Computed values

Ti<sub>3</sub>V<sub>2</sub>Si<sub>3</sub> (space group P6<sub>3</sub>/mcm, #193), under biaxial strain of -1.5% in the (10-10) plane by DFT (PBE) => density of states within about 0.4 eV of the Fermi level 0.677 states/eV per atom, energy relative to the unstrained cell 6.554 meV/atom, mean in-plane stress, positive in tension -4.942 GPa
Mo<sub>6</sub>C<sub>5</sub> (space group C2/m, #12) by DFT (r2SCAN) => density of states within about 0.4 eV of the Fermi level 0.579 states/eV per atom
Pt3CoSi4 (space group P21/m), +3% biaxial strain in the (010) plane by DFT (LDA) => density of states within about 0.4 eV of the Fermi level 0.275 states/eV per atom, energy relative to the unstrained cell 18.61 meV/atom, mean in-plane stress, positive in tension 6.556 GPa
Ru<sub>4</sub>PtCu<sub>4</sub>Al<sub>3</sub> (space group Cm, #8), under biaxial strain of -1% in the (001) plane by DFT (PBE) => density of states within about 0.4 eV of the Fermi level 0.806 states/eV per atom, spin polarisation near the Fermi level -2.84 %, largest spin moment on one atom 0.263 μB, energy relative to the unstrained cell 2.133 meV/atom, mean in-plane stress, positive in tension -2.613 GPa
VMoO<sub>5</sub> (space group P4/n, #85), under biaxial strain of +2.4% in the (001) plane, other dimensions fixed by rev-vdW-DF2 => density of states within about 0.4 eV of the Fermi level 0.241 states/eV per atom, spin polarisation near the Fermi level 25.62 %, largest spin moment on one atom 0.606 μB, energy relative to the unstrained cell 4.351 meV/atom, mean in-plane stress, positive in tension 3.191 GPa; vs measured: unstrained VMoO5 (P4/n): ordered moment = 0.41 μB (for V, 2 K, neutron powder diffraction)
TiRuO4 (space group P21/c), +1% biaxial strain in the (010) plane by DFT (PBE) => density of states within about 0.4 eV of the Fermi level 0.654 states/eV per atom, spin polarisation near the Fermi level -18.14 %, largest spin moment on one atom 0.335 μB, energy relative to the unstrained cell 2.357 meV/atom, mean in-plane stress, positive in tension 3.795 GPa
Hf3Zr4N7 (space group Immm) by DFT (r2SCAN) => density of states within about 0.4 eV of the Fermi level 0.302 states/eV per atom
Rh5Ga2As (space group Pbam), +1% biaxial strain in the (100) plane by DFT (PBE) => density of states within about 0.4 eV of the Fermi level 0.539 states/eV per atom
NbMo3S7Se (space group P3m1), at 8 GPa by PBE+D3(BJ) => density of states within about 0.4 eV of the Fermi level 0.193 states/eV per atom
LiNbO<sub>2</sub> (space group P-3m1, #164) by DFT (r2SCAN) => density of states within about 0.4 eV of the Fermi level 0.287 states/eV per atom
B2NSb (space group Amm2) by DFT (LDA) => density of states within about 0.4 eV of the Fermi level 0.263 states/eV per atom
MnZn<sub>3</sub> (space group P4/mmm, #123) by DFT (PBEsol) => density of states within about 0.4 eV of the Fermi level 0.429 states/eV per atom, largest spin moment on one atom 3.014 μB; vs measured: MnZn3 (α): ordered moment = 2.5 μB (for Mn, neutron diffraction)
IrPt (space group R-3m, #166), at the lattice parameters of IrCo by DFT (r2SCAN) => density of states within about 0.4 eV of the Fermi level 0.876 states/eV per atom
Hf<sub>2</sub>Zr<sub>4</sub>C<sub>3</sub>N<sub>3</sub> (space group C2/m, #12), under biaxial strain of -2.4% in the (100) plane by DFT (PBE) => density of states within about 0.4 eV of the Fermi level 0.244 states/eV per atom, energy relative to the unstrained cell 24.95 meV/atom, mean in-plane stress, positive in tension -13.67 GPa
ScTiN2 (space group P4/mmm), P4/mmm order with 67% unlike pairs by DFT (PBE) => density of states within about 0.4 eV of the Fermi level 0.292 states/eV per atom, energy relative to the P4/mmm order with 22% unlike pairs 5.678 meV/atom
ZrNb2V3N6 (space group P3m1), +2% uniaxial strain along [0001] by LAK => density of states within about 0.4 eV of the Fermi level 0.341 states/eV per atom
ZrHfGe<sub>2</sub>S<sub>8</sub> (space group Immm, #71) by DFT (PBEsol) => density of states within about 0.4 eV of the Fermi level 0.233 states/eV per atom
Cr<sub>2</sub>WMoN<sub>4</sub> (space group P3m1, #156), under biaxial strain of +1.6% in the (0001) plane by DFT (PBE) => density of states within about 0.4 eV of the Fermi level 0.632 states/eV per atom, energy relative to the unstrained cell 9.334 meV/atom, mean in-plane stress, positive in tension 10.45 GPa
Hf2ZrTi3H6 (space group Pm), +2.4% uniaxial strain along [001] by DFT (PBE) => density of states within about 0.4 eV of the Fermi level 0.603 states/eV per atom, energy relative to the unstrained cell 3.149 meV/atom, uniaxial stress, positive in tension 3.639 GPa
NbWSe4 (space group C2/m), +2% biaxial strain in the (100) plane by GFN1-xTB (tight binding) => density of states within about 0.4 eV of the Fermi level 0.653 states/eV per atom
Ti<sub>2</sub>TaVS<sub>8</sub> (space group Cmm2, #35) by DFT (PBE) => density of states within about 0.4 eV of the Fermi level 0.459 states/eV per atom, spin polarisation near the Fermi level 37.04 %, largest spin moment on one atom 1.050 μB
Fe<sub>2</sub>CoCu (space group Pmmm, #47) by DFT (PBEsol) => density of states within about 0.4 eV of the Fermi level 1.045 states/eV per atom, spin polarisation near the Fermi level -25.17 %, largest spin moment on one atom 2.414 μB
gray antimony (Sb) by DFT (r2SCAN) (remark: doubtful) => density of states within about 0.4 eV of the Fermi level 0.141 states/eV per atom
MoNb<sub>5</sub>CN<sub>5</sub> (space group P3m1, #156), P = 8 GPa by DFT (LDA) => density of states within about 0.4 eV of the Fermi level 0.482 states/eV per atom
Mn<sub>2</sub>FeNi<sub>9</sub> (space group P4/mmm, #123) by DFT (LDA) => density of states within about 0.4 eV of the Fermi level 1.021 states/eV per atom, spin polarisation near the Fermi level -5.50 %, largest spin moment on one atom 3.034 μB
Sn<sub>6</sub>SiC<sub>5</sub> (space group Cm, #8) by WC => density of states within about 0.4 eV of the Fermi level 0.251 states/eV per atom
Ba<sub>8</sub>Pb<sub>2</sub>AsP (space group Amm2, #38) by rSCAN => density of states within about 0.4 eV of the Fermi level 0.559 states/eV per atom
Sn<sub>2</sub>Si<sub>4</sub>CGe<sub>5</sub> (space group P3m1, #156) by DFT (r2SCAN) => density of states within about 0.4 eV of the Fermi level 0.116 states/eV per atom
TiTaW<sub>2</sub> (space group P-3m1, #164), [11-20] axis strained uniaxially by -1% by LAK => density of states within about 0.4 eV of the Fermi level 0.966 states/eV per atom, energy relative to the unstrained cell 0.752 meV/atom, uniaxial stress, positive in tension -1.457 GPa
K<sub>4</sub>CrPtF<sub>12</sub> (space group R-3m, #166) by PBE+U (remark: doubtful) => density of states within about 0.4 eV of the Fermi level 0.283 states/eV per atom
NbWMo<sub>2</sub>S<sub>8</sub> (space group Pmm2, #25), under biaxial strain of -3% in the (010) plane, other dimensions fixed by GFN1-xTB (tight binding) (remark: doubtful: it relaxed to a cell whose proportions differ from the given one's by over 8%) => density of states within about 0.4 eV of the Fermi level 0.276 states/eV per atom, energy relative to the unstrained cell 18.67 meV/atom, mean in-plane stress, positive in tension -6.360 GPa
Ti2ZrN3 (space group P2/m) by DFT (PBE) => density of states within about 0.4 eV of the Fermi level 0.420 states/eV per atom